{"formula": "Y2O3", "sg": "Pn-3m", "xc": "r²SCAN", "bulk modulus K [GPa]": 144, "observed": "Y2O3 (C-type cubic bixbyite, Ia-3): bulk modulus = 147 GPa (powder, high-pressure XRD)"}